Computed values

crystal  symmetry  case  theory  result  experimental value
Ga4SnSb2Te  I-42m  -  phonons at Γ and the response to a field (r2SCAN+rVV10)  ε_s (AMSET input) 17.4; effective polar phonon frequency in energy units 22 meV  -
magnesium mercury selenide (Mg2HgSe3)  Cc  -  r2SCANh  static relative permittivity 9.8  -
sodium zinc platinum oxide (Na2ZnPtO4)  P2/m  -  G0W0 from r2SCAN, with spin-orbit coupling where it matters, averaged at 300 K, over all directions  average electron effective mass (G0W0) 0.623 m₀  -
La3Mg2TaO9  P21/c  -  DFT-HSE06  calculated lowest direct bandgap 5.27 eV; calculated SOC-corrected band gap 5.22 eV; D_calc 6.89 g/cm³; energy relative to the most stable decomposition products 16 meV atom⁻¹  LaMg0.6667Ta0.3333O3 (alloy, perovskite): optical gap = 4.6 eV (powder, diffuse reflectance)
In2TeSe4  I4/m  -  r2SCAN with independent particles and HSE06's gap, at 589 nm  Δn at 589 nm (for hν < direct E_g) 1.074; sub-direct-gap refractive index n(589 nm) 3.71  -
bismuth disulfide  C2/m  -  r2SCAN+D3  E_exf per unit area 29.8 meV/Å^2  -
Zr2Ir3Si5  Ibam  -  DFT-r2SCAN  shear elastic modulus 80 GPa; Young modulus 213 GPa  -
Sc2SbI2  R-3m  -  r2SCAN+D4  shear elastic modulus 15 GPa; Young modulus 37 GPa  -
Pd8GeTe2  R3c  -  DFT-r2SCAN  formation energy per atom -0.35 eV per atom  -
lithium zirconium sulfide (Li2ZrS3)  C2/m  -  BSE on r2SCAN  X-ray linear dichroism (XLD) at the sulfur K edge 0.08 Mb; BSE core-exciton binding energy of the first S K-edge peak 0.4 eV  -
ordered Mg0.5Hg0.25Cd0.25S  I-42m  -  AMSET without the carriers' screening of phonons (r2SCAN's bands fitted to HSE06's, with spin-orbit coupling)  ratio of POP to total scattering rate for holes in the pristine crystal at T = 600 K 95 %; p-type power factor anisotropy at 600 K (AMSET, best-axis peak over worst-axis value at the same doping) 1.4; doping-optimised p-type AMSET power factor along the most favourable axis at 600 K 9.1 μW/(cm K²); AMSET electrical conductivity at 600 K for a hole concentration of 10¹⁹ cm⁻³ 5 S/cm; hole drift mobility μ computed using AMSET at a carrier density of 10¹⁹ cm⁻³ and 600 K 3 cm²/(V s)  -
Zn4SeS3  P-43m  -  DFT-HSE06  average volume per atom 20.7 Å³ per atom  -
potassium nickel phosphate  Pna2_1  -  r2SCAN+U  formation energy per atom -2.20 eV per atom  -
scandium nitride (Sc2N)  R-3m  -  r2SCAN+rVV10  shear elastic modulus 55.9 GPa; Young modulus 143 GPa  -
BiMg2VO6  Cmcm  -  DFT-HSE06  calculated lowest direct bandgap 4.68 eV  -
indium tin selenide (InSnSe)  R-3m  -  r2SCAN+rVV10  magnetic moment per atom 0.00 Bohr magnetons per atom  -
barium hafnium oxide (Ba2Hf3O8)  C2/m  -  PBE0  magnetic moment per atom 0.00 Bohr magnetons per atom  -
half-Heusler ScNiBi  -  (110)-oriented surface, NM calculation  r2SCAN+rVV10  WF 3.80 eV  -
scandium nickel hydride (ScNiH4)  Cmc2_1  -  isotropic Eliashberg theory in r2SCAN  r2SCAN superconducting transition temperature from isotropic Eliashberg theory including any spin-orbit correction 0.2 K  -
Sr-åkermanite (strontium magnesium disilicate)  -  -  DFT-HSE06  calculated lowest direct bandgap 6.62 eV; calculated SOC-corrected band gap 6.32 eV  optical gap = 7.0 eV (roughly, between 10 K and room temperature, from the excitation spectra of Eu²⁺)
W5Ge3  I4/mcm  -  DFT-r2SCAN  shear elastic modulus 97 GPa; Young modulus 258 GPa  -
Th2Sb3Se  P4mm  -  DFT-r2SCAN  formation energy per atom -1.21 eV per atom  -
ordered Hf0.5Zr0.5S3  Pm  -  r2SCAN+D4  D_calc 4.59 g/cm³; energy relative to the most stable decomposition products 0 meV atom⁻¹  -
bismuth indium sulfide (BiInS2)  Pmc2_1  -  r2SCAN+rVV10  magnetic moment per atom 0.00 Bohr magnetons per atom  -
magnesium gallium sulfide (Mg2Ga2S5)  P-3m1  -  rev-vdW-DF2  magnetic moment per atom 0.00 Bohr magnetons per atom  -
cesium lanthanum zinc telluride (CsLaZnTe3)  Cmcm  -  r2SCAN+rVV10  formation energy per atom -1.35 eV per atom  -
ZrCu2Cd intermetallic  Fm-3m  -  DFT-r2SCAN  r2SCAN square-wire resistivity ρ (w = 8 nm, T = 300 K, any SOC correction included) 30.5 uOhm cm; Drude relaxation time at room temperature (r2SCAN, with any spin-orbit correction) 15.8 fs; electron-phonon resistivity at 77 K in the Ziman approximation 3.01 uOhm cm; Drude plasma frequency from r2SCAN, SOC-corrected where applicable 4.32 eV; phonon-limited TCR at room temperature (r2SCAN, including any SOC correction) 0.353 % per K; resistivity along the most resistive direction divided by that along the least resistive (r²SCAN, any spin-orbit correction included) 1.00  -
Zn5OSe4  I-4m2  -  DFT-r2SCAN  maximum directional lattice thermal conductivity at room temperature from the Boltzmann transport equation with r2SCAN 6.77 W m⁻¹ K⁻¹  -
silver tetracyanoborate  P-43m  -  r2SCAN+rVV10  magnetic moment per atom 0.00 Bohr magnetons per atom  -
Sc8C2N3  C2/m  -  linear response in PBEsol  electron-phonon coupling parameter λ_el-ph 0.54  -
La2Pt2O7  Fd-3m  -  DFT-r2SCAN  formation energy per atom -2.13 eV per atom  -
ordered AlSb0.125As0.875  F-43m  -  DFT-r2SCAN  maximum directional lattice thermal conductivity at room temperature from the Boltzmann transport equation with r2SCAN 57.19 W m⁻¹ K⁻¹  -